Simulation summary

Co2FeTl [Fm-3m], on the lattice of Co2FeAl | DFT-LDA | magnetic moment 1.19 μB/atom
HfTiO4 [I-4m2], at 5 GPa | DFT-LDA | ΔV/V -2.388 %
TiVO4 [#65], biaxial ε_∥ = +3%, (001) plane | DFT-LDA | spin polarisation of the electronic states near the Fermi level 90.61 % | maximum atom-resolved spin moment 0.886 μ_B
ordered Mg0.25Zn0.75O [#123] | r²SCAN | heat of formation -1.89 eV/atom
Cd3Zn5S8 [P3m1] | GGA-PBEsol | unit cell dimension a 3.896 Å | c-axis length 25.83 Å | D_calc 4.502 g cm⁻³ | average nearest-neighbor distance 2.363 Å
GeO2 [R32] | DFT-LDA | mean atomic volume 18.0 Å^3/atom; vs lab value: GeO2 (P42/mnm): volume 9.26 Å³/atom (diffraction)
Mn5CrO8 [#1] | PBE+U | heat of formation -2.11 eV/atom
LaYAl2O6 [P4/mmm] | MACE-MPA-0 (machine-learned potential) (remark: without LO-TO splitting) | top zone-centre optical mode 738 cm^-1
ZrO2 [#62], keeping the TiO2 lattice | GGA-PBEsol | average nearest-neighbor distance 1.969 Å | average Zr-site bond length (5 nearest neighbors) 2.021 Å
Mo6IrPt [Pm-3] | GGA-PBEsol | calculated bandgap energy 0.00 eV
In2GaAs3 [I-4m2] | HSEsol | calculated bandgap energy 0.52 eV
monoclinic Gd2O3 [C2/m] | GGA-PBE | calculated bandgap energy 2.92 eV; vs lab value: optical gap 5.1 eV (roughly, at an unstated temperature, by electron energy-loss spectroscopy, on a thinned polycrystal)